According to r²SCAN+SOC, the (112̄0) facet of ruthenium thallium fluoride (RuTlF₆) (R3̄m) (slab thickness = 3.9 Å) has a maximum local spin moment of 2.171 μB and a largest single-atom μ_orb (magnitude) of 0.033 μB.
At the DFT-r2SCAN level, the (100) facet of titanium vanadium oxide (TiVO₄) (Pmma) (slab thickness = 5.7 Å) (remark: doubtful: the result may have an error that comes from the set-up or the analysis) shows a maximum local spin moment of 0.964 μB.
According to revPBE0, a Ga-for-Sn substitution in tin niobium oxide (Sn₂Nb₂O₇) (C2/m) (Ga doping level: 25%) (remark: doubtful: differences from other cells or methods may come from unequal k-meshes, smearings or other settings) has a maximum local spin moment of 0.425 μB.
At the OFR2 level, rubidium ruthenium iodide (Rb₂RuI₆) (Fm3̄m) shows a maximum local spin moment of 1.358 μB.
According to DFT-HSE06, vanadium gallium oxide (VGaO₃) (Cmcm) (remark: not the ground state) has a maximum local spin moment of 1.712 μB.
At the r²SCAN+rVV10 level, the (100) facet of indium manganese fluoride (InMnF₃) (C2/m) (slab thickness = 10.8 Å) (remark: not the ground state) shows a maximum local spin moment of 4.359 μB.
At the DFT-PBEsol level, an O-for-S substitution (next to 1 Mn and 2 Nb) in a sheet of niobium manganese sulfide (NbMn₂S₆) (1 of 18 replaced) shows a maximum local spin moment of 2.593 μB.
According to rev-vdW-DF2, a 2D form of rhombohedral chromic chloride (R3̄) (thickness of 2 layers) has a maximum local spin moment of 2.843 μB, a magnetocrystalline anisotropy energy (MAE, easy axis positive) of 0.006 meV/atom, a magnetocrystalline anisotropy energy per unit film area (positive for an easy axis) of 0.053 mJ/m² and an element-resolved orbital moment for the most magnetic element of -0.021 μB.
At the HSE06+D3(BJ) level, NpOI (P4/nmm) shows a maximum local spin moment of 3.408 μB.
According to DFT-r2SCAN, Si substituting for Zn in ZnMoO4 (P2/c) (1 in 4) (remark: doubtful: two programs disagree under PBEsol) has a maximum local spin moment of 0.504 μB.
At the DFT-PBEsol level, NiSb₁₅Te₁₂ (Cm) (remark: doubtful) shows a maximum local spin moment of 0.078 μB.
At the DFT-PBEsol level, barium ruthenium indium oxide (Ba₂RuInO₆) (Fm3̄m) (remark: not the ground state) shows a maximum local spin moment of 1.617 μB.
At the r²SCAN+D3(BJ) level, barium lanthanum ruthenium oxide (Ba₂LaRuO₆) (P1̄) (remark: not the ground state) shows a maximum local spin moment of 1.814 μB. When Ba2LaRuO6 (P-1) is measured, the ordered moment is 1.96 μB (powder, for Ru, neutron diffraction).
According to DFT-r2SCAN, a P-for-O substitution (site 4 of 6) in aluminum orthoniobate (P2) (1 of 24 replaced) (remark: doubtful: differences from other cells or methods may come from unequal k-meshes, smearings or other settings) has a maximum local spin moment of 0.473 μB.
According to BEEF-vdW, the (101) surface of IrCo4Al5 (P4/mmm) (11.2 Å film) has a maximum local spin moment of 1.554 μB.
According to DFT-r2SCAN, lanthanum iron tin oxide (La₂FeSnO₆) (R3̄) (remark: not the ground state) has a maximum local spin moment of 3.550 μB.
At the DFT-r2SCAN level, Ce substituting for Ta in B-Ta2O5 (C2/c) (1 in 12) shows a maximum local spin moment of 0.170 μB.
According to HSE12s, AsNpTe (P4/nmm) has a maximum local spin moment of 3.686 μB.
According to vdW-DF2, vanadium manganese selenide (VMn₂Se₃) (Pm) has a maximum local spin moment of 3.557 μB.
At the r²SCAN+rVV10 level, GeMnNa₂O₄ (Pc) shows a maximum local spin moment of 4.174 μB.
At the r²SCAN+rVV10 level, a neutral Sr vacancy in Sr2CoNbO6 (Fm-3m) (40-atom cell) shows a maximum local spin moment of 3.185 μB.
According to r²SCAN+rVV10, Ba3Ti2MnO9 (P-3m1) has a maximum local spin moment of 2.612 μB.
At the PBEsol+U level, iron(II) diphosphate (C2/m) shows a maximum local spin moment of 3.801 μB.
At the DFT-HSE06 level, strontium silver vanadium telluride (SrAgVTe₃) (P2₁/m) shows a maximum local spin moment of 2.205 μB.
According to DFT-PBEsol, a (101̄1)-oriented rhombohedral holmium oxide fluoride surface (slab thickness = 9.7 Å) has a maximum local spin moment of 3.862 μB.
At the DFT-PBEsol level, the (100) facet of barium terbium niobium oxide (Ba₂TbNbO₆) (I4/m) (slab thickness = 11.9 Å) shows a maximum local spin moment of 5.785 μB.
According to PBEsol+U, K2H2VOF5 (C2/c) has a maximum local spin moment of 1.897 μB.
At the HISS level, the (112̄0) facet of lanthanum nickel titanium oxide (La₂NiTiO₆) (R3̄) (slab thickness = 11.1 Å) (remark: not the ground state) shows a maximum local spin moment of 1.757 μB.
At the DFT-PBEsol level, a Re-for-Ag substitution in chalcopyrite silver thioaluminate (I4̄2d) (1 of 8 replaced) (remark: doubtful: differences from other cells or methods may come from unequal k-meshes, smearings or other settings) shows a maximum local spin moment of 0.914 μB.
According to DFT-PBEsol, francium rubidium manganese fluoride (FrRbMnF₅) (Pmmm) has a maximum local spin moment of 3.282 μB.
At the mBEEF level, terbium silver telluride (TbAgTe₂) (P4̄2₁m) (remark: not the ground state) shows a maximum local spin moment of 5.737 μB.
At the DFT-r2SCAN level, a (001)-oriented americium diiodide surface (P2₁/c) (slab thickness = 15.2 Å) shows a maximum local spin moment of 6.915 μB.